Formula, Symmetry, System, measured, Method, Remark, Calculated minimum vertical band gap [eV]
Ti2LaKO6, Pmm2, on the lattice of KLaHf2O6, -, PBEsol, -, 2.385
BiKO2, R-3m, at 7.5 GPa, -, r2SCAN, -, 2.073
Si3CO8, C2, -, -, PBE+D3, -, 6.257
ordered Cd0.25Zn0.75O, Cm, on the lattice of MgZn3O4, "Cd0.25Zn0.75O (alloy, P63mc): band gap = 2.46 eV (film, near-band-edge luminescence)", HSE06@PBE, -, 2.084
δ-HAlO2, Pmn2_1, -, -, HSE06@PBE, -, 7.818
ordered Hf0.5Zr0.5Ge0.5Si0.5O4, I-4, +0.75% uniaxial strain along [100], -, HSE06@PBE, -, 6.247
InCu2ScO4, C2/m, -2.25% biaxial strain in the (001) plane, -, PBEsol, -, 1.412
HfNiSi, F-43m, -, -, RPBE, -, 1.244
Ga7P4Sb3, Cm, -0.75% biaxial strain in the (001) plane, -, PBE, doubtful: the gap is so narrow that the bands may be crossed or inverted, 0.134
cubic TaKO3, -, -1.5% uniaxial strain along [110], "unstrained TaKO3 (Pm-3m): smallest direct gap = 4.35 eV (single crystal, spectroscopic ellipsometry)", HSE06@PBE, -, 4.492
GeBi2S2Te2, -, "sheet, +1.6% uniaxial strain in its plane, at right angles to a shortest lattice vector", -, HSE06, -, 1.553
ordered Sn0.25Ge0.75S0.25Se0.75, Pm, -1.5% uniaxial strain along [001], -, LDA, -, 0.750